beta-Ge<sub>3</sub>N<sub>4</sub>(0001) [P6<sub>3</sub>/m], d<sub>slab</sub> = 7.7 Å by PBE → ionization potential 5.93 eV
Zr<sub>2</sub>Au(100) [I4/mmm], d<sub>slab</sub> = 9.9 Å by LDA → work function 3.73 eV
Ge3Si [P3m1], neutral Ge vacancy (site 8 of 9), 48-atom cell by PBEsol → mean outward shift of the defect site's first shell of neighbours -0.350 Å, largest shift of a host atom 0.399 Å
zinc-blende CdTe(110) [F-43m], d<sub>slab</sub> = 7.0 Å by vdW-DF-C09 → electron affinity 3.56 eV [observed: CdTe (F-43m): electron affinity 4.5 eV (300 K)]
AuGa(001) [Pnma], d<sub>slab</sub> = 9.4 Å by PBEsol+D3 (remark: doubtful: it includes the strain energy of another functional's geometry) → surface energy 1.52 J/m2
ZnTlGaO4 [R3m] by rSCAN → calculated band gap 0.69 eV
TaVO<sub>5</sub> [P2<sub>1</sub>/m] by r2SCAN → volume 12.9 Å³/atom [observed: TaVO5 (Pnma): volume 16.19 Å³/atom (diffraction)]
InLiO [P4/mmm], substitutional cadmium on the indium site, -1.5% biaxial strain in the (001) plane (indexed on the ordered cell), 1 in 8 by PBEsol → lattice constant a 2.938 Å, lattice constant c 4.482 Å, mean distance from the doped site to its 2 nearest neighbours 2.359 Å, change in volume per atom 0.222 %